Computed values

Compound	Space group	Case	observed	Method	Remark	Result
ZrSnSe₂Te₂	-	2D sheet, uniaxially strained by +1.2% along a shortest lattice vector	-	DFT-PBEsol	-	lattice constant a 3.850 Å; lattice constant b 6.923 Å; mean distance to the nearest neighbour 2.778 Å; height between the outermost atoms 3.663 Å; shortest distance from Sn to its first shell of neighbours 2.799 Å; longest distance from Sn to its first shell of neighbours 2.908 Å
MgW	Cmmm, #65	-0.75% (001) biaxial strain	-	PET-OMAD-S (machine-learned potential)	without LO-TO splitting	highest zone-center phonon frequency 290 cm-1
Si₂CO₆	C2, #5	-	-	DFT-PBEsol	-	formation energy -2.23 eV/atom
Y2GeSiO7	Cm	-1.5% uniaxial strain along [001]	-	DFT-r2SCAN	-	longest distance from Ge to its first shell of neighbours 1.751 Å; mean transverse strain 0.531 %
ordered Si₀.₅Ge₀.₅	P3m1, #156	uniaxial strain ∥ [11̄00]: -0.5%	-	GFN1-xTB (tight binding)	-	energy relative to the unstrained cell 0.193 meV/atom; uniaxial stress, positive in tension -0.537 GPa
ordered BaZr₀.₅Ti₀.₅O₃	Amm2, #38	(001)-plane biaxial strain: +3%, cell clamped out of plane	-	rev-vdW-DF2	-	hole mass (harmonic mean over directions) 1.320 m_e
Hf₂NbTi₃C₆	C2/m, #12	-1.2% (001) biaxial strain	-	DFT-PBE	-	density of states within about 0.4 eV of the Fermi level 0.210 states/eV per atom; energy relative to the unstrained cell 6.604 meV/atom; mean in-plane stress, positive in tension -7.447 GPa
Nb4VN5	I4/mmm	-	-	optB86b-vdW	-	density of states within about 0.2 eV of the Fermi level 0.562 states/eV per atom; spin polarisation near the Fermi level 17.63 %; largest spin moment on one atom 1.010 μB
fluorite-type cobalt disilicide	-	-1.5% (001) biaxial strain	-	GFN1-xTB (tight binding)	-	energy relative to the unstrained cell 2.506 meV/atom; mean in-plane stress, positive in tension -2.097 GPa
LiFeAs	P4/nmm	-	a = 3.76 Å	DFT-PBE	-	density 5.230 g/cm³; mean distance to the nearest neighbour 2.498 Å; lattice constant a 3.699 Å; lattice constant c 6.391 Å; mean distance from the Fe site to its 12 nearest neighbours 2.621 Å
ferrous chloride	R3̄m, #166	+0.75% (0001) biaxial strain	unstrained FeCl2 (R-3m): saturation moment per atom 1.467 μB (single crystal, in a saturating field, 4.2 K, saturation magnetisation above the metamagnetic transition)	rev-vdW-DF2	-	net magnetic moment 1.33 μB/atom
Li₂CdSiSe₄	I4̄, #82	-	-	HSE06@PBE	-	calculated smallest direct gap 3.239 eV
La₂LuAlO₆	C2/m, #12	-	-	DFT-PBE	-	mean electron effective mass 1.20 m_e
hafnium silicate	I4₁md, #109	fixed HfTiO₄ cell	unstrained HfSiO4 (amorphous): band gap 6.0 eV	DFT-HSE06	-	calculated band gap 4.44 eV
zircon-type yttrium arsenate	-	uniaxial strain ∥ [100]: +1.6%	-	DFT-PBE	-	energy relative to the unstrained cell 1.715 meV/atom; uniaxial stress, positive in tension 2.731 GPa
Si₂CGe	P4̄m2, #115	-	-	PET-OMat-S (machine-learned potential)	-	formation energy 0.29 eV/atom
Hf4SSe5Te2	Pm	on the lattice of Mo4SSe5Te2	-	r2SCAN+rVV10	-	density of states within about 0.4 eV of the Fermi level 0.510 states/eV per atom
β-sodium disulfide	-	-	-	SCAN	-	mean electron effective mass 0.56 m_e
ZrSSe	P3m1	-	-	DFT (LDA)	-	formation energy -1.58 eV/atom
wurtzite silicon carbide	-	-0.75% (0001) biaxial strain	unstrained SiC (P63mc): volume 10.34 Å³/atom (diffraction)	PET-OMat-S (machine-learned potential)	-	volume 10.4 Å³/atom
PdNiAuZn	P4₂22, #93	-	-	DFT-PBE	-	volume 14.3 Å³/atom
LiZn	Fd3̄m, #227	-	-	DFT (LDA)	-	bulk modulus 56 GPa
titanium dioxide	Pca2₁, #29	at a pressure of 6 GPa	TiO2 (P42/mnm) at ambient pressure: volume 10.41 Å³/atom (diffraction)	DFT-PBE	-	volume 10.2 Å³/atom
C15 HfV₂	Fd3̄m, #227	-	volume 16.97 Å³/atom (diffraction)	optB88-vdW	-	volume 16.3 Å³/atom
CaMgZn₄As₄	P2/m, #10	shear strain of +2.25% between the [100] and [010] directions	-	DFT-PBEsol	-	lowest optical phonon at the zone centre (negative if imaginary) 59.57 cm⁻¹
Pt₃Ni₅Ge₃Si₅	Pm, #6	+1% (001) biaxial strain	-	DFT-PBEsol	-	lattice constant a 5.388 Å; lattice constant b 3.512 Å; lattice constant c 11.54 Å; density 9.407 g/cm³; mean distance to the nearest neighbour 2.346 Å; shortest distance from Ni to its first shell of neighbours 2.241 Å
Cu4In3ScO8	P2/m	-	-	MACE-MPA-0 (machine-learned potential)	-	formation energy -1.57 eV/atom
perovskite barium stannate	-	at a pressure of 6 GPa	BaSnO3 (Pm-3m) at ambient pressure: volume 13.87 Å³/atom (diffraction)	DFT-PBE	-	volume 14.1 Å³/atom
ordered Ta₁.₅Nb₀.₅VN₃	P321, #150	-	-	DFT-PBE	doubtful	density of states within about 0.4 eV of the Fermi level 0.223 states/eV per atom
Pt₂Ni₃Cu₅	C2/m, #12	uniaxial strain ∥ [100]: -1.5%	-	PET-OMat-S (machine-learned potential)	-	volume 12.2 Å³/atom
CSi₃	P4̄m2, #115	-	-	DFT (LDA)	-	volume 14.4 Å³/atom
ScSbSeTe₂	C2/m, #12	-	-	DFT (LDA)	-	formation energy -0.79 eV/atom